Simulation summary

orthorhombic MgZnSSe (space group Pmm2, #25), +1% uniaxial strain along [001] by r2SCANh => calculated band gap E_g 3.12 eV
monoclinic SnCSi2O8 (space group C2, #5), -2.25% biaxial strain in the (001) plane by PBEsol0 => calculated band gap E_g 5.41 eV
cubic HfS2 (space group Pa-3, #205) by HSE06@PBE => calculated band gap E_g 1.49 eV [experiment: HfS2 (P-3m1): band gap = 2.02 eV (300 K, transmittance and thermoreflectance)]
hexagonal W3MoTe8 (space group P-6m2, #187), -1.2% uniaxial strain along [11-20] by rev-vdW-DF2 => calculated band gap E_g 0.71 eV
tetragonal KLi2AuO2 (space group I4mm, #107), +1.5% uniaxial strain along [110] by DFT-PBEsol => calculated band gap E_g 2.60 eV
trigonal SnBi4Te7 (space group P-3m1, #164), +1.5% biaxial strain in the (0001) plane by HSE06@PBE (remark: doubtful: the step to a band edge, which was taken from another method's bands, may not hold here) => calculated band gap E_g 0.46 eV
KAgBr2 (space group P-3m1), at 2 GPa by PBE0 => calculated band gap E_g 3.83 eV
orthorhombic RuCoNiSi6 (space group Imm2, #44) by DFT-PBEsol => calculated band gap E_g 0.00 eV
orthorhombic NaLiTa2O6 (space group Cmmm, #65) by HSE06@PBE => calculated band gap E_g 4.11 eV
Sc2SnHfO6 (space group R-3), at 3 GPa by PBE0+D3(BJ) => calculated band gap E_g 4.30 eV
hexagonal GaN (space group P6_3/mmc, #194) by GW (G0W0@PBE) => calculated band gap E_g 2.40 eV [experiment: GaN (hexagonal, P63mc): band gap = 3.36 eV (300 K)]
rhombohedral InGa4N5 (space group R3m, #160), +3% biaxial strain in the (0001) plane, other dimensions held by DFT (LDA) => calculated band gap E_g 0.66 eV [experiment: InGa4N5 (alloy, P63mc): band gap = 2.66 eV (film, 45 nm, band-edge photoluminescence peak)]